First-principles data

Crystal, Space group, System, lab value, Functional, Remark, Result
potassium lithium sulfide KLiS2, "P6_3/mmc, #194", -, -, GW (G₀W₀@PBEsol), -, calculated lowest direct bandgap 3.390 eV
FeOCl-type TiNBr, -, -3% uniaxial strain along [001], -, vdW-DF-C09, -, calculated E_g 0.51 eV
lithium strontium nitride LiSrN, "P4_2/mmc, #131", -, -, GGA-PBE, -, calculated E_g 0.27 eV
magnesium cadmium zinc sulfide MgCdZn2S4, "P3m1, #156", -, -, PBEsol+D3(BJ), -, reciprocal of the direction-averaged inverse hole effective mass 0.502 m_e
Pb3Ge3WO12, R3, -, -, GGA-PBEsol, -, cell length a 11.42 Å; lattice parameter c 8.642 Å; density 6.204 g/cm³; mean distance to the closest neighbouring atom 1.862 Å
SiWO5, "Pm, #6", -, -, GGA-PBE, doubtful, reciprocal of the direction-averaged inverse hole effective mass 3.415 m_e
L12 PdCu3, Pm-3m, -, volume 12.56 Å³/atom (diffraction), PET-OMAD-S (machine-learned potential), -, V/N 12.2 Å³ per atom
hafnium zirconium oxide HfZr3O8, "R-3m, #166", -, -, MACE-MPA-0 (machine-learned potential), -, arithmetic mean of the Voigt and Reuss shear moduli 86.88 GPa; VRH Young's modulus 232.0 GPa; elastic stiffness constant C11 347.7 GPa; elastic stiffness constant C12 148.5 GPa; elastic stiffness constant C13 206.6 GPa; elastic stiffness constant C33 292.6 GPa
Sn4Ge3C, "P-43m, #215", -, -, LDA, -, formation energy from the elements 0.37 eV per atom
molybdenum nickel silicide MoNiSi, "F-43m, #216", on the lattice of NbNiSi, -, GGA-PBEsol, -, elastic stiffness constant C12 139.9 GPa; elastic stiffness constant C44 47.14 GPa; largest atomic spin magnetic moment 0.823 μ_B; ν (Hill average) 0.380; isotropic aggregate V_P 5.702 km/s; polycrystalline transverse sound velocity 2.512 km/s
tantalum oxide Ta2O5, "Pmm2, #25", -, -, GGA-PBEsol, -, reciprocal of the direction-averaged inverse hole effective mass 1.839 m_e
Sb2STe2, -, "sheet, +0.75% biaxial strain in its plane", -, PBE+D3, -, E_strain 0.908 meV/atom; mean in-plane stress (σ_xx + σ_yy)/2 (negative in compression) 0.637 N/m
hafnium zirconium sulfide HfZrS4, "C2/m, #12", "+1% biaxial strain in the (100) plane, other dimensions held", -, PBE+D3(BJ), -, reciprocal of the direction-averaged inverse hole effective mass 0.671 m_e; E_strain 2.083 meV/atom; average in-plane stress (tensile positive) 1.625 GPa
ZrSn2S6, -, "sheet, -0.5% biaxial strain in its plane", -, GGA-PBEsol, -, EA 5.76 eV
half-Heusler BiNiLu, -, -, -, PET-OMat-S+D3(BJ) (machine-learned potential), -, arithmetic mean of the Voigt and Reuss shear moduli 61.52 GPa; VRH Young's modulus 150.6 GPa; elastic stiffness constant C11 187.1 GPa; elastic stiffness constant C12 43.00 GPa; elastic stiffness constant C44 55.37 GPa; ν (Hill average) 0.224
alpha-MoHg2O4, -, +1.6% uniaxial strain along [001], -, r2SCAN+rVV10, -, cell length a 8.695 Å; lattice constant b 11.51 Å; lattice parameter c 4.974 Å; density 8.240 g/cm³; mean distance to the closest neighbouring atom 1.913 Å; distance from oxygen to the closest atom in its first coordination shell 1.748 Å
spinel Cr3O4, "Fd-3m, #227", at 8 GPa, -, GGA-PBEsol, -, calculated E_g 0.00 eV
Fe-Pt-Pd compound Fe3PtPd4, "P4/mmm, #123", -, -, MACE-MPA-0 (machine-learned potential), -, arithmetic mean of the Voigt and Reuss shear moduli 74.27 GPa; VRH Young's modulus 196.0 GPa; elastic stiffness constant C11 297.4 GPa; elastic stiffness constant C12 94.17 GPa; elastic stiffness constant C13 149.8 GPa; elastic stiffness constant C33 248.3 GPa
magnesium copper oxide Mg2Cu3O5, "R3m, #160", -, -, MACE-MPA-0 (machine-learned potential), -, formation energy from the elements -1.41 eV per atom
SnGeSi5C5, Cm, -, -, GGA-PBEsol, -, mean density of states in a window of roughly ±0.4 eV centred on E_F 0.153 states/eV per atom
lithium iron nickel oxide Li2FeNi3O8, "R-3m, #166", +1.5% uniaxial strain along [0001], -, PET-OMat-S (machine-learned potential), -, E_strain 1.183 meV/atom; longitudinal stress in uniaxial tension (+) or compression (−) 2.608 GPa
Sr2TeCl2, "Ibam, #72", -, -, HSE06@PBE, -, calculated lowest direct bandgap 3.363 eV
WMoSe3Te, P3m1, -2.25% uniaxial strain along [1-100], -, LDA, -, E_strain 6.350 meV/atom; longitudinal stress in uniaxial tension (+) or compression (−) -4.332 GPa
zirconium tin sulfide ZrSnS4, -, "ultrathin sheet, +2% uniaxial strain in its plane, at right angles to a shortest lattice vector, other dimensions held", -, LDA, -, E_strain 2.479 meV/atom; uniaxial stress (tension positive) 1.140 N/m
La-In compound LaIn6, "P4/nbm, #125", -1.5% uniaxial strain along [100], -, GGA-PBEsol, -, mean density of states in a window of roughly ±0.4 eV centred on E_F 0.274 states/eV per atom; longitudinal stress in uniaxial tension (+) or compression (−) -1.435 GPa
MgZnO2, P3m1, -2% biaxial strain in the (10-10) plane, "MgZnO2 (alloy, P63mc): band gap 4.5 eV (film)", HSE06@PBE, -, calculated E_g 3.47 eV
hexagonal-diamond Ge, -, +3% uniaxial strain along [11-20], "unstrained Ge (Fd-3m): volume 22.63 Å³/atom (298 K, diffraction)", GGA-PBE, -, V/N 24.3 Å³ per atom
GaInSSe, "P3m1, #156", +1.2% biaxial strain in the (0001) plane, -, PBE+D3(BJ), -, calculated lowest direct bandgap 0.306 eV
sodium bismuth ruthenium oxide NaBiRu2O6, "P4/mmm, #123", -, -, MACE-MPA-0 (machine-learned potential), -, V/N 12.4 Å³ per atom
Zr2N2ClBr, Pmm2, -, -, optB88-vdW, doubtful, average electron effective mass 0.50 m_e
Mn2CO, "R-3m, #166", -, -, PET-OMat-S (machine-learned potential), -, lowest zone-center optical phonon frequency (negative if imaginary) 168.3 cm-1
GeHfO4, "Cmmm, #65", -, -, GGA-PBE, -, average electron effective mass 0.32 m_e